We ran hybrid DFT (HSE06) on Na3SeO4F (space group P-43m) and found that its formation energy is -1.7 eV/atom.

When Al<sub>5</sub>N<sub>2</sub>Sb<sub>2</sub>P (space group Cm, No. 8) is calculated with hybrid DFT (HSE06) (remark: doubtful: it includes the strain energy of another functional's geometry), the formation energy is -0.5 eV/atom.

We ran DFT (PBEsol) on Pd3Ir3GeSi2 (space group P-6) and found that its formation energy is -0.5 eV/atom.

Experimentally, HfSiO4 (I41/amd) has a formation enthalpy of -2050 kJ/mol (powder, 298 K, drop solution calorimetry). When HfSiO4 (space group P63mc) is calculated with r2SCAN+rVV10 (remark: doubtful: it includes the strain energy of another functional's geometry), the formation energy is -3.3 eV/atom.

We ran DFT (PBEsol) on BaAlGaSn2 (space group I-4m2) and found that its formation energy is -0.4 eV/atom.

When ZrTiCu (space group P4/mmm, No. 123) is calculated with SevenNet-l3i5 (machine-learned potential), the formation energy is -0.1 eV/atom.

When PtAg<sub>2</sub>In (space group I-4m2, No. 119) is calculated with DFT (PBEsol) (remark: doubtful: it relaxed to a cell whose proportions differ from the given one's by over 8%), the formation energy is -0.2 eV/atom.

When GeF3 (space group Fm-3m) is calculated with PET-MAD-S 1.6 (machine-learned potential), the formation energy is -2.4 eV/atom.

We ran DFT (r2SCAN) on SrRhSn (space group P4/nmm, No. 129) and found that its formation energy is -0.7 eV/atom.

When LiCdPSe4 (space group I-4) is calculated with WC, the formation energy is -0.4 eV/atom.

When Ni<sub>2</sub>CuGa<sub>3</sub> (space group P-3m1, No. 164) is calculated with DFT (r2SCAN), the formation energy is -0.2 eV/atom.

We ran DFT (PBEsol) on Sc3CoAu2 (space group P4/mmm) and found that its formation energy is -0.7 eV/atom.